According to PET-OMat-S+D3(BJ) (machine-learned potential), C32H34N2O2S2 [P-1, triclinic] (under 1.5 GPa) has a volume of 8.3 Å^3/atom. As measured, C32H34N2O2S2 (P-1) at ambient pressure has a volume of 9.44 Å³/atom (173 K, diffraction).
According to DFT-PBEsol, Cd5Zn2Se2Te5 [R3m, rhombohedral] has a volume of 30.7 Å^3/atom.
At the MACE-MPA-0 (machine-learned potential) level, NbCu3 [I4/mmm, tetragonal] shows a volume of 13.6 Å^3/atom.
At the r²SCAN+D4 level, In4Te2SeS [R3m, rhombohedral] shows a volume of 32.0 Å^3/atom.
According to DFT-r2SCAN, CaAs [P63/mmc] (started as wurtzite) has a volume of 33.3 Å^3/atom. In experiments on CaAs (P-62m), the volume is 26.39 Å³/atom (diffraction).
At the DFT-PBEsol level, MgKCl3 [R-3] shows a volume of 26.3 Å^3/atom.
At the SevenNet-0 (machine-learned potential) level, Zn5OTe4 [I-4] shows a volume of 25.5 Å^3/atom.
At the PET-OMat-S (machine-learned potential) level, beta-mercury(II) sulfide [F-43m, cubic] shows a volume of 27.0 Å^3/atom. Measurements on HgS (F-43m) find a volume of 25.05 Å³/atom (diffraction).
According to DFT-r2SCAN, In2Ga2ZnCuO8 [Pm, monoclinic] has a volume of 11.7 Å^3/atom.
At the DFT-PBEsol level, LaScP2 [R-3m] shows a volume of 22.2 Å^3/atom.
According to DFT-PBEsol, Mg2V2O7 [P-1] has a volume of 12.1 Å^3/atom. In experiments on Mg2V2O7 (P-1), the volume is 12.13 Å³/atom (diffraction).
According to rVV10, HfTiTe4 [P2/m, monoclinic] has a volume of 29.7 Å^3/atom.
At the DFT (LDA) level, MoRhCoCu [F-43m, cubic] (remark: not the ground state; doubtful) shows a volume of 12.4 Å^3/atom.
At the MACE-MPA-0+D3(BJ) (machine-learned potential) level, SnGe5Se12 [C2, monoclinic] shows a volume of 28.6 Å^3/atom.
At the DFT-r2SCAN level, Ga4As3Bi [P-43m] shows a volume of 24.9 Å^3/atom.
According to r²SCAN+D3(BJ), RuS4 [C2/c] has a volume of 21.9 Å^3/atom.
According to DFT-PBEsol, cubic perovskite potassium metaniobate has a volume of 12.6 Å^3/atom. In the lab, KNbO3 (P4mm) shows a volume of 12.98 Å³/atom (diffraction).
According to PET-MAD-S 1.6 (machine-learned potential), Zr4Fe2Pt2SbAs3 [C2, monoclinic] has a volume of 18.7 Å^3/atom.
At the CHGNet 0.3.0 (machine-learned potential) level, Bi2SbS2 [C2/m] (+1.5% biaxial strain in the (001) plane) shows a volume of 29.7 Å^3/atom.
At the MACE-MPA-0 (machine-learned potential) level, MgInMnCl6 [P312, trigonal] shows a volume of 25.3 Å^3/atom.
According to r²SCAN-L, Ti3MoPb2 [Cmmm] has a volume of 18.8 Å^3/atom.
According to DFT-PBEsol, SmScSi [I4/mmm, tetragonal] (ε_biax = -1.2% in the (100) plane) has a volume of 23.2 Å^3/atom. In experiments on unstrained SmScSi (I4/mmm), the volume is 23.48 Å³/atom (diffraction).
According to PET-OMat-S+D3(BJ) (machine-learned potential), KTlCdSnS4 [I222] has a volume of 25.1 Å^3/atom.
According to PET-MAD-S 1.6 (machine-learned potential), CdZrF6 (cadmium hexafluorozirconate) [P-31c, trigonal] (ε_biax = -1% in the (0001) plane) has a volume of 15.4 Å^3/atom.
According to DFT-HSE06, GaN (gallium mononitride) [P4_2/mnm, tetragonal] has a volume of 11.9 Å^3/atom. In the lab, GaN (P63mc) shows a volume of 11.52 Å³/atom (diffraction).
At the DFT-r2SCAN level, Sc4GeTe3 [Pm-3m] (Immm order with 50% unlike pairs) shows a volume of 24.4 Å^3/atom.
According to MACE-MPA-0 (machine-learned potential), Mn2Fe3Al3 [Pmmm, orthorhombic] (remark: doubtful: it relaxed to a cell whose proportions differ from the given one's by over 8%) has a volume of 12.4 Å^3/atom.
According to DFT-PBEsol, ReNCl [P4/nmm, tetragonal] has a volume of 15.4 Å^3/atom.
According to PET-OMat-S (machine-learned potential), U2OsC2 [I4/mmm, tetragonal] (ε_biax = +3.6% in the (001) plane) has a volume of 15.6 Å^3/atom.
At the DFT-r2SCAN level, Ti3FePdNi3 [P4mm, tetragonal] (remark: doubtful) shows a volume of 13.3 Å^3/atom.
According to PET-MAD-S 1.6 (machine-learned potential), In2BiS4 [Imma] (+4.5% uniaxial strain along [010]) (remark: doubtful: it relaxed to a cell whose proportions differ from the given one's by over 8%) has a volume of 25.6 Å^3/atom.
According to PET-OMat-S (machine-learned potential), ScTaPt4Ga2 [P-6m2, hexagonal] (under 3 GPa) has a volume of 16.8 Å^3/atom.